First-principles data

When Ge4 S1 Se3 [Pm, no. 6] (+1% uniaxial strain along [010]) is calculated with HSE06@PBE, the computed E$_{g}$^dir is 1.499 eV.

In the lab, unstrained NaNbO3 (Pbcm) shows a volume of 11.89 Å³/atom (diffraction). When NaNbO3 [R3m] (+3.6% biaxial strain in the (11-20) plane) is calculated with PBE, the cell volume per atom is 13 A^3/atom.

When Pt1 S4 Zr1 [P2/m, no. 10] is calculated with PBE+D3(BJ), the electron band mass is 0.45 mₑ.

When Cd3 Hg1 S2 Se2 [Pm, no. 6] is calculated with PET-OMat-S (machine-learned potential), the bulk modulus B$_{0}$ is 48 GPa.

We ran MS2 on M'-type YTaO$_{4}$ (at 10 GPa) and found that its orientationally averaged effective hole mass (harmonic average) is 1.845 mₑ.

When bismoclite (BiOCl) (at 2 GPa) is calculated with PBE+D3(BJ) (remark: without LO-TO splitting), the ω$_{max}$(Γ) is 471 cm^-1.

When Na2 Nb1 O6 Ta1 [Pmm2, no. 25] (at 6 GPa) is calculated with r²SCAN, the maximum first-shell bond length around oxygen is 2.050 angstrom and the relative volume change is -3.140 %.

We ran PBEsol+D3(BJ) on Ge7Si [Amm2] and found that its computed E$_{g}$^dir is 0.219 eV.

We ran SevenNet-l3i5 (machine-learned potential) on Ca2 O6 Ti1 Zr1 [P4/mcc, no. 124] and found that its E$_{form}$ is -3.1 eV atom⁻¹.

When Al3 Ga2 P5 [I-4m2, no. 119] (at 6 GPa) is calculated with HSE06, the computed bandgap energy is 2.2 eV.

We ran PBE on Mo1 N2 W1 [P3m1, no. 156] (-0.8% biaxial strain in the (0001) plane) and found that its relative change in the (0001) interplanar spacing is 0.449 %.

When Hf1 N3 Ti1 V1 [P-3m1, no. 164] (P-3m1 order with 0% unlike pairs) is calculated with PBEsol, the computed bandgap energy is 0.0 eV.

We ran vdW-DF on Fe1 Li2 O3 [C2/m, no. 12] (-2% biaxial strain in the (001) plane) and found that its DOS within ~0.4 eV of E$_{F}$ is 0.417 states/eV per atom and its maximum local spin moment is 1.696 μ_B.

When C1 Hf3 N5 Ti3 [P2/m, no. 10] is calculated with PBE, the DOS within ~0.4 eV of E$_{F}$ is 0.390 states/eV per atom.

When Mg2CdZnO4 [P4mm] is calculated with MACE-MPA-0 (machine-learned potential), the Hill shear modulus is 47.79 GPa, the Young's modulus (Voigt–Reuss–Hill average) is 126.6 GPa, the single-crystal elastic constant C11 is 267.8 GPa, the single-crystal elastic constant C12 is 79.54 GPa, the single-crystal elastic constant C13 is 109.6 GPa and the single-crystal elastic constant C33 is 103.8 GPa.

We ran rev-vdW-DF2 on TaPbSe2 [P-6m2] and found that its E$_{form}$ is -0.7 eV atom⁻¹.

We ran r²SCAN on Co1 Mn2 Pt1 [P4/mmm, no. 123] and found that its net spin moment is 2.3 μB per atom.

Experimentally, unstrained Cl2 O2 W1 (Immm) has a density of 4.586 g/cm³. We ran rev-vdW-DF2 on Cl2 O2 W1 [Pmc2$_{1}$, no. 26] (-2% uniaxial strain along [100]) and found that its cell length a is 7.842 angstrom, its lattice parameter b is 3.872 angstrom, its unit-cell edge length c is 7.670 angstrom, its calculated density is 4.089 g/cm³, its average nearest-neighbour interatomic distance is 1.995 angstrom and its shortest W nearest-neighbour distance is 1.784 angstrom.

When Hf3 O8 Zr1 [I-42m, no. 121] (-1% biaxial strain in the (001) plane) is calculated with PBE, the cell length a is 5.037 angstrom, the unit-cell edge length c is 10.53 angstrom, the calculated density is 9.382 g/cm³, the average nearest-neighbour interatomic distance is 2.054 angstrom, the shortest O nearest-neighbour distance is 2.051 angstrom and the maximum first-shell bond length around oxygen is 2.070 angstrom.

When Ga1 In1 Se1 Te1 [P-6m2, no. 187] (at 2 GPa) is calculated with optB88-vdW, the cell volume per atom is 30 A^3/atom.

We ran PET-MAD-S 1.6 (machine-learned potential) on Al5 In1 P6 [Pmm2, no. 25] and found that its wavenumber of the lowest-lying optical phonon at the Brillouin zone centre (negative if imaginary) is 68.93 cm^-1.

When Ag1 Cs2 F6 Ti1 [Fm-3m, no. 225] (at 3 GPa) is calculated with HSE06, the maximum local spin moment is 0.924 μ_B.

We ran r²SCAN on Ag3 O4 V1 [P-1, no. 2] (+2% biaxial strain in the (001) plane) and found that its orientationally averaged effective hole mass (harmonic average) is 1.239 mₑ, its strain energy is 1.699 meV/atom and its mean in-plane stress (negative in compression) is 1.068 GPa.

When Se6 Sn3 Te2 Zr1 [Pm, no. 6] is calculated with PBE+D3(BJ), the mean distance d$_{avg}$ of the 6 nearest atoms from the Sn site is 2.805 angstrom.